Simulation summary

Q: What does MACE-MPA-0 (machine-learned potential) give for γ-germanium monotelluride (remark: doubtful: it includes the strain energy of another functional's geometry)?
A: The formation energy from the elements is -0.1 eV atom⁻¹.
Experiment gives GeTe (R3m) a formation enthalpy of -7.8 kcal/mol (298 K).

Task: estimate the GGA-PBEsol result for SmPtGa3 (space group I-4m2) (remark: not the ground state).
Answer: formation energy from the elements -0.7 eV atom⁻¹

Q: What does r²SCAN give for ordered Si0.5Ge0.5O2 (space group Cmmm)?
A: The V/N is 9 A^3/atom.

Task: estimate the GGA-PBEsol result for ordered SrZr0.5Ti0.5O3 (space group Fm-3m).
Answer: ρ 5.275 g/cm³, average nearest-neighbor distance ⟨d_NN⟩ 2.137 Å, a 8.024 Å and mean bond length between the Sr site and its 8 nearest neighbours 2.837 Å

Q: What does WC give for LiCu3Si2 (space group P-3m1)?
A: The near-Fermi-level density of states (DOS, window half-width ≈ 0.4 eV) is 0.358 states/eV per atom.

Q: What does PET-MAD-S 1.6 (machine-learned potential) give for hcp titanium (+3.6% [0001]/[1-100] shear strain) (remark: without LO-TO splitting)?
A: The ω_max(Γ) is 193 1/cm.

Q: What does WC give for Al2TaNbO8 (space group Cm) (+1.5% biaxial strain in the (001) plane, other dimensions held)?
A: The electron band mass is 1.54 m_0.

Task: estimate the PET-OMat-S (machine-learned potential) result for BeCd2Te3 (space group P3m1).
Answer: bulk modulus K 39 GPa

Q: What does PBE+D3(BJ) give for Ga3Se2S (space group Cm)?
A: The electron band mass is 0.14 m_0.

Q: What does GGA-PBEsol give for Hf2ZrVN4 (space group Cmmm)?
A: The magnetic moment is 0.1 μB/atom.

Task: estimate the PBE+D3(BJ) result for GaAlNSb (space group R3m) (at 8 GPa).
Answer: volume change -9.081 %

Task: estimate the GGA-PBE result for wurtzite gallium(III) arsenide (-0.75% strain applied along the [0001] axis) (remark: without LO-TO splitting).
Answer: ω_max(Γ) 248 1/cm
Experimentally, GaAs (P63mc) has a highest zone-centre phonon of 267 cm⁻¹ (nanostructure, Raman scattering at room temperature).

Q: What does PBE0@PBE give for LAO (space group P3m1)?
A: The calculated E_g^dir is 4.748 eV.
Experiment gives LaAlO3 (R-3c) a band gap of 5.6 eV (single crystal, optical measurement).

Task: estimate the r²SCAN result for Rb2V2Ga2O7 (space group Imm2).
Answer: magnetic moment 0.0 μB/atom

Q: What does optB86b-vdW+U give for ordered Ba0.5Sr0.5ZrO3 (space group Fm-3m) (fixed BaSrTi2O6 cell)?
A: The calculated electronic band gap is 3.5 eV.

Q: What does GGA-PBEsol give for ordered InGa0.5Al0.5O3 (space group P-6m2)?
A: The bulk modulus K is 192 GPa.

Q: What does PBE+U give for Mg2Gd5As6 (space group Pbam)?
A: The V/N is 25 A^3/atom.

Q: What does r2SCAN+D3(BJ) give for TiSO5 (space group Pnma) (+3% [100]/[001] shear strain)?
A: The calculated electronic band gap is 2.5 eV.

Q: What does PBE+D3 give for Al2B2N3P (space group P3m1) (remark: doubtful: it includes the strain energy of another functional's geometry)?
A: The formation energy from the elements is -0.2 eV atom⁻¹.

Task: estimate the GGA-PBE result for cubic BTO (space group Pm-3m) (+2% strain applied along the [111] axis) (remark: doubtful).
Answer: directional harmonic mean hole mass ⟨1/m_h*⟩⁻¹ 1.164 m_0

Q: What does r²SCAN give for BeSeO4 (space group I-4) (on the lattice of BeSO4)?
A: The calculated electronic band gap is 5.2 eV.

Q: What does r²SCAN give for a freestanding sheet of boron nitride (uniaxial strain ε_xx = +2.4%, x ∥ shortest lattice vector)?
A: The lowest zone-center optical phonon frequency (negative if imaginary) is 830.6 1/cm.

Q: What does rSCAN give for HfSnSe4 (space group Cmmm)?
A: The V/N is 27 A^3/atom.

Q: What does GGA-PBE give for Y4Ni16B3C (space group P-6m2)?
A: The a is 4.979 Å and the c is 13.79 Å.

Task: estimate the GGA-PBE result for cubic perovskite strontium hafnate.
Answer: lowest zone-center optical phonon frequency (negative if imaginary) -37.96 1/cm

Q: What does MACE-MPA-0 (machine-learned potential) give for YAl3N4 (space group R-3m) (remark: without LO-TO splitting)?
A: The ω_max(Γ) is 733 1/cm.

Task: estimate the r²SCAN result for ordered Hg0.5Zn0.5S0.5Se0.5 (space group P3m1) (+1.6% (0001) biaxial strain).
Answer: E_strain 3.756 meV atom⁻¹ and mean biaxial stress (tension positive) 1.520 GPa

Task: estimate the GGA-PBE result for Cu2O (space group Pn-3m) (+3% uniaxial strain along [111], other dimensions held) (remark: without LO-TO splitting).
Answer: ω_max(Γ) 586 1/cm
When unstrained Cu2O (cuprite, Pn-3m) is measured, the highest zone-centre phonon is 605 cm⁻¹ (single crystal, infrared reflectance with Kramers-Kronig transformation).

Q: What does LDA give for SbTaC2 (space group R3m)?
A: The directional harmonic mean hole mass ⟨1/m_h*⟩⁻¹ is 0.570 m_0.

Task: estimate the GGA-PBEsol result for GaAl2N3 (space group Cm) (-1.5% (010) biaxial strain).
Answer: V/N 11 A^3/atom

Task: estimate the PBE+D3(BJ) result for CuPt-ordered In0.5Ga0.5Sb (space group R3m) (remark: without LO-TO splitting).
Answer: ω_max(Γ) 213 1/cm

Q: What does r2SCAN+D3(BJ) give for WMoS2Te2 (space group Cm) (-0.75% biaxial strain in the (100) plane)?
A: The V/N is 22 A^3/atom.